Calculated properties

Q: What does r2SCAN+U give for Ca2CuOsO6 [P-1]?
A: The density is 6.18 g/cm³ and the states at Fermi level is 0.343 per eV per atom.

Q: What does r2SCAN give for Li2Ni6IrH9 [P-31m]?
A: The bulk modulus is 156 GPa.

Task: estimate the r2SCAN result for Al1 O1 Y3 [Pm3̄m] (spin-orbit: if heavy).
Answer: logarithmic mean energy of the phonons that couple 18.1 meV, London penetration depth without defects in r2SCAN, with any correction for spin-orbit coupling 59 nm, coherence length without defects in r2SCAN, with any correction for spin-orbit coupling 686 nm and product of λ and the phonons' mean square energy in r2SCAN, with any correction for spin-orbit coupling 261 meV²

Task: estimate the r2SCAN+rVV10 result for In2 S4 Y1 [Imma].
Answer: shear modulus 11 GPa and Young's modulus 32 GPa

Task: estimate the r2SCAN result for Hf3 Si1 [Pm3̄n].
Answer: density 12.07 g/cm³, energy above competing phases 352 meV/atom, cohesive energy 6.18 eV/atom and states at Fermi level 1.09 per eV per atom

Q: What does HSE06 give for Al1 Au1 Li2 Sb2 [I4̄2d]?
A: The volume is 21.8 Å³ per atom.

Task: estimate the r2SCAN result for the (1̄11) surface plane of Br3 F13 Sr2 [P1̄].
Answer: surface energy 0.17 J/m²

Q: What does r2SCAN give for TlAlGeSiO6 [I41/a]?
A: The shear modulus is 24 GPa and the Young's modulus is 62 GPa.

Task: estimate the r2SCAN+rVV10 result for the (100) surface plane of Ga1 In4 N5 [Cmc2₁].
Answer: surface energy 1.75 J/m²

Q: What does r2SCAN+rVV10 give for Sb1 Sn2 Te2 [R3̄m]?
A: The net magnetic moment is 0.00 μB per atom.

Q: What does r2SCAN give for Ge2 O6 Ti1 [Cmmm]?
A: The shear modulus is 137 GPa and the Young's modulus is 346 GPa.

Q: What does r2SCAN give for lutetium nickelate [Pnma]?
A: The largest atomic moment is 0.94 μB, the magnetisation is 0.23 T, the size of the spin polarisation at Fermi level is 100 % and the lead of parallel spins over the best other order is 31 meV per magnetic atom.
As measured, LuNiO3 (Pnma) has an ordered moment of 1.4 μB (for Ni, the larger of two Ni sites' moments, at 2 K, by neutron diffraction, on a powder).

Q: What does r2SCAN+U give for copper titanate [C2/m]?
A: The net magnetic moment is 0.00 μB per atom.

Q: What does r2SCAN+U give for K1 Ni1 O2 [P1̄]?
A: The shear modulus is 25 GPa and the Young's modulus is 67 GPa.

Q: What does phonons alone in r2SCAN, at 300 K give for Sc8MoB12O3 [P-3m1] (spin-orbit: if heavy)?
A: The phonon-limited resistivity at 300 K is 53.39 μΩ cm and the mean free path of electrons at 300 K in r2SCAN, with any correction for spin-orbit coupling is 4.8 nm.

Task: estimate the r2SCAN result for the (0001) surface plane of Lu6 O12 Tc1 [R3̄].
Answer: work function 4.82 eV

Q: What does r2SCAN with independent particles and HSE06's gap, at 589 nm give for Al2 Ca3 F2 O13 Si3 Ti1 [P1̄]?
A: The birefringence at 589 nm, if that lies below the direct gap is 0.065 and the refractive index at 589 nm, if that lies below the direct gap is 1.76.

Task: estimate the r2SCAN result for Cu4 Lu1 O4 Sc3 Se4 [P4mm].
Answer: computed band gap 1.50 eV

Task: estimate the HSE06 result for rock-salt americium monoxide.
Answer: computed band gap 0.00 eV

Task: estimate the r2SCAN result for the (100) surface of LaPt4Ag [F-43m].
Answer: surface energy 1.53 J/m²

Task: estimate the HSE06 result for NaGaSi7P2 [P21/m].
Answer: formation energy -0.19 eV per atom

Task: estimate the r2SCAN+rVV10 with independent particles and HSE06's gap, at 589 nm result for Br4 Cl2 H8 Mg2 O8 Zn3 [P1̄].
Answer: birefringence at 589 nm, if that lies below the direct gap 1.117

Q: What does r2SCAN give for the (310) surface plane of bismuth metasilicate [Cmc2₁]?
A: The ionization potential is 6.10 eV.

Q: What does r2SCAN+rVV10 give for Al4 As5 In1 [I4̄m2]?
A: The computed band gap is 1.66 eV.

Task: estimate the r2SCAN result for O4 Sn1 Ti1 [Cmmm].
Answer: electronic permittivity 5.24, lowest optical vibration at Γ -105 cm⁻¹ and highest vibration at Γ, with the longitudinal shift 805 cm⁻¹

Q: What does r2SCAN, without spin-orbit coupling, averaged at 300 K, over all directions give for open-framework Si (Si24) [Cmcm]?
A: The mean hole mass is 0.30 mₑ.
As measured, Si (Fd-3m) has a hole mass of 0.49 m_e (300 K).

Task: estimate the r2SCAN result for Fe2 Ni3 Pt3 [Im3̄m].
Answer: density 14.01 g/cm³, energy above competing phases 35 meV/atom, cohesive energy 5.28 eV/atom and states at Fermi level 0.54 per eV per atom

Task: estimate the r2SCAN+rVV10 result for As4 Cs1 Cu1 Hg5 Se12 [I4̄].
Answer: density 6.31 g/cm³, energy above competing phases -20 meV/atom and cohesive energy 2.64 eV/atom

Q: What does r2SCAN give for Si1 Ti8 [I4/mmm]?
A: The width of the hyperbolic range of photon energy is 0.00 eV, the chroma C* is 2, the lightness L* is 77, the redness a* is 2, the yellowness b* is -1 and the least plasma energy over polarisations is 2.83 eV.

Task: estimate the PBEsol result for Mg2 N2 Zn1 [I4/mmm].
Answer: shear modulus 29 GPa and Young's modulus 79 GPa

Task: estimate the r2SCAN+rVV10 result for Ir2 Te5 [Pbcn].
Answer: bulk modulus 94 GPa

Task: estimate the r2SCAN+rVV10 result for the (203̄) surface plane of Pt1 S3 Si1 [C2/m].
Answer: surface energy 0.18 J/m²